Calculated properties

| Compound | Space group | System | Functional | Remark | Result | measured |
|---|---|---|---|---|---|---|
| Cs2GeF6 | Fm-3m | on the lattice of Cs2SiF6 | PET-MAD-S 1.6+D3(BJ) (machine-learned potential) | without LO-TO splitting | highest Γ-point phonon frequency 588 cm⁻¹ | unstrained Cs2GeF6 (Fm-3m): highest zone-centre phonon 614 cm⁻¹ (powder, Raman) |
| ordered W0.75Mo0.25O3 | No. 25 | +1.5% uniaxial strain along [010] | DFT (r2SCAN) | - | strain energy per atom 2.227 meV atom⁻¹; stress along the uniaxial loading direction (positive for tension) 3.440 GPa | - |
| Nb2O5 | No. 59 | +1.2% biaxial strain in the (001) plane | DFT (PBE) | - | length of lattice vector a 3.886 Å; unit cell dimension b 13.16 Å; unit cell dimension c 3.982 Å; density 4.334 g/cm³; mean nearest-neighbor separation 1.876 Å; minimum first-shell distance around O 1.791 Å | unstrained Nb2O5 (phase not stated): density 4.47 g/cm³ (theoretical (fully dense)) |
| CuAuLi | No. 74 | - | DFT (PBE) | - | average DOS within approximately ±0.2 eV of the Fermi level 0.300 states/eV per atom | - |
| CoSbS | No. 198 | -2.4% biaxial strain in the (001) plane | DFT (r2SCAN) | - | calculated direct band gap 0.969 eV | unstrained CoSbS (Pbca): band gap 0.69 eV (polycrystal, Arrhenius slope of the intrinsic resistivity above 700 K) |
| LaBa2PO6 | No. 225 | - | WC | - | mean atomic volume 13.8 A^3/atom | - |
| GeSi9C4 | Cm | +0.5% biaxial strain in the (100) plane | GFN1-xTB (tight binding) | - | average DOS within approximately ±0.4 eV of the Fermi level 0.084 states/eV per atom; strain energy per atom 0.585 meV atom⁻¹; ⟨σ_∥⟩ (tension positive) 1.283 GPa | - |
| ZnPt3O6 | No. 65 | +1% uniaxial strain along [100] | DFT (r2SCAN) | - | mean atomic volume 11.3 A^3/atom | - |
| alpha-Sn | Fd-3m | - | DFT (PBE) | - | average DOS within approximately ±0.2 eV of the Fermi level 0.079 states/eV per atom | - |
| BiGaAu2Nd2 | No. 187 | - | DFT (r2SCAN) | - | calculated band gap 0.00 eV | - |
| SnHfSr2O6 | No. 12 | - | WC | - | calculated direct band gap 3.796 eV | - |
| VOF3 | No. 30 | -0.75% biaxial strain in the (100) plane | PBE+D3(BJ) | doubtful | electron band mass 5.28 mₑ | - |